{"formula": "V4MoPt5", "sg": "P4/mmm", "case": "(110) surface, 7.6 Å film", "xc": "r2SCAN+SOC", "remark": "doubtful: it includes the strain energy of another functional's geometry", "surface energy [J/m2]": 2.82}
{"formula": "Ir₄In₂EuGe₄", "sg": "I4̄2m", "case": "(100) surface, slab thickness = 10.4 Å", "xc": "HSE06", "remark": "doubtful: it includes the strain energy of another functional's geometry", "surface energy [J/m2]": 2.05}
{"formula": "Mn2Co4AlGe", "sg": "R-3m", "xc": "PBEsol", "density of states within about 0.4 eV of the Fermi level [states/eV per atom]": 0.476, "spin polarisation near the Fermi level [%]": 73.32, "largest spin moment on one atom [μB]": 2.776}
{"formula": "YScO3", "sg": "R-3", "lab value": "YScO3 (amorphous): band gap 6.0 eV (film)", "xc": "HSE03+SOC", "calculated band gap [eV]": 5.96}
{"formula": "La3Y2GaSe4", "sg": "Cm", "xc": "r2SCAN", "remark": "doubtful: it includes the strain energy of another functional's geometry", "energy of mixing from La5GaSe4 and Y5GaSe4 in the I4/m structure [meV/atom]": 18.82}
{"formula": "ZnCdBa₂O₂S₂", "sg": "P3m1", "case": "(112̄0) surface, slab thickness = 4.1 Å", "xc": "r2SCAN+rVV10", "electron affinity [eV]": 1.66}
{"formula": "Ta13Nb3", "sg": "Amm2", "case": "neutral Ta vacancy (site 5 of 7), 32-atom cell", "xc": "HISS", "remark": "doubtful", "density of states within about 0.4 eV of the Fermi level [states/eV per atom]": 0.919}
{"formula": "TaYN₂O", "sg": "Pmc2₁", "case": "(110) surface, slab thickness = 6.3 Å", "xc": "TASK", "ionization potential [eV]": 6.08}
{"formula": "Cr₂W₃", "sg": "P4/mmm", "case": "(110) surface, slab thickness = 6.4 Å", "xc": "r2SCAN", "work function [eV]": 4.89}
{"formula": "Y2Cu4SnGe3", "sg": "C222", "case": "Pt substituting for Cu (site 3 of 3), 1 in 12", "xc": "HSE06", "density of states within about 0.4 eV of the Fermi level [states/eV per atom]": 0.269}
{"formula": "Sn₇Co₃", "sg": "Im3̄m", "case": "V(Sn)⁰ (4-fold site), supercell size: 40 atoms, chemical potential limit: Co-rich", "xc": "AM05", "remark": "doubtful: it includes the strain energy of another functional's geometry", "formation energy [eV]": 1.20}
{"formula": "NbTaFeS₆", "sg": "P1", "xc": "PET-OMat-S+D3(BJ) (machine-learned potential)", "formation energy [eV/atom]": -0.97}
{"formula": "LuFrS₂", "sg": "R3̄m", "case": "(112̄0) surface, slab thickness = 4.0 Å", "xc": "PBEsol", "ionization potential [eV]": 5.02}
{"formula": "GaIn₅P₆", "sg": "C2", "xc": "HISS", "electron effective mass [m_e]": 0.10}
{"formula": "Zn₆STe₅", "sg": "Pm", "case": "Hg(Zn) (site 5 of 6), 1 out of 12", "xc": "PBEsol", "substitution energy [eV]": 0.73}
{"formula": "Al₄AuPtBa₂", "case": "(010)-oriented slab, around 8 Å in thickness, indices relative to the ordered structure's axes, outermost Al exchanged for In", "xc": "PBEsol", "mean distance to the nearest neighbour [Å]": 2.763, "height between the outermost atoms [Å]": 7.107, "distance from a replaced site to the nearest atom of the rest of the film [Å]": 2.715}
{"formula": "La₂OS₂", "case": "(010)-oriented slab, around 8 Å in thickness, indices relative to the ordered structure's axes, outermost S exchanged for Se", "xc": "PBEsol+D3(BJ)", "ionization potential [eV]": 4.80}
{"formula": "NiFe₃", "sg": "Immm", "case": "(100) surface, slab thickness = 8.6 Å", "xc": "r2SCAN", "remark": "doubtful: it includes the strain energy of another functional's geometry", "surface energy [J/m2]": 2.45}
{"formula": "MgCaGe", "sg": "P4/nmm", "case": "(001) surface, slab thickness = 14.6 Å", "xc": "r2SCAN+rVV10", "electron affinity [eV]": 1.86}
{"formula": "SnMo₆Se₈", "sg": "R3̄", "xc": "PBEsol", "density of states within about 0.4 eV of the Fermi level [states/eV per atom]": 0.487}
{"formula": "CaLaPTe", "sg": "R3m", "xc": "r2SCAN", "hole mass (harmonic mean over directions) [m_e]": 0.417}
{"formula": "CoAuS₂", "sg": "P2/c", "case": "(010) surface, slab thickness = 16.6 Å", "xc": "HSE06", "electron affinity [eV]": 4.64}
{"formula": "GaY₃Se₄S₂", "sg": "P1", "xc": "HSE06", "calculated band gap [eV]": 2.53}
{"formula": "PdPtMg₃", "case": "(001)-oriented slab, film thickness ca. 9 Å, Miller indices {110} referred to the underlying tetragonal lattice", "xc": "HSE12s", "density of states within about 0.2 eV of the Fermi level [states/eV per atom]": 0.312}
{"formula": "ReWSe₃S", "case": "isolated sheet", "xc": "PET-OMat-S (machine-learned potential)", "formation energy [eV/atom]": -0.42}
{"formula": "Cu3AgCd2Si2Te8", "sg": "C2", "xc": "HSE06", "mean distance from Cu to its 4 nearest neighbours [Å]": 2.603, "mean distance from Ag to its 4 nearest neighbours [Å]": 2.753}
{"formula": "Sc2MoMn", "sg": "P4mm", "case": "(110) surface, 8.5 Å film", "xc": "r2SCAN+rVV10", "work function [eV]": 3.63}
{"formula": "InAg₈", "sg": "I4/mmm", "case": "(100) surface, slab thickness = 13.0 Å", "xc": "HSEsol", "density of states within about 0.2 eV of the Fermi level [states/eV per atom]": 0.255}
{"formula": "BiSbSeTe₂", "sg": "Cm", "xc": "rVV10", "volume [Å³/atom]": 33.1}
{"formula": "KPbF2Br", "sg": "Cmcm", "case": "(100) surface, 8.9 Å film", "xc": "N12-SX", "electron affinity [eV]": 1.80}
{"formula": "scheelite-type ScVO4", "sg": "I41/a", "lab value": "ScVO4 (I41/amd): optical gap 3.49 eV (77 K, lowest band of the luminescence excitation spectrum)", "xc": "HISS", "calculated widest gap near the Fermi level [eV]": 4.947, "calculated gap between filled and empty levels [eV]": 4.947}
{"formula": "AuSbS2", "sg": "P-1", "case": "Hf substituting for Sb, 1 in 8", "xc": "HSE06", "calculated widest gap near the Fermi level [eV]": 0.583, "calculated gap between filled and empty levels [eV]": 0.000}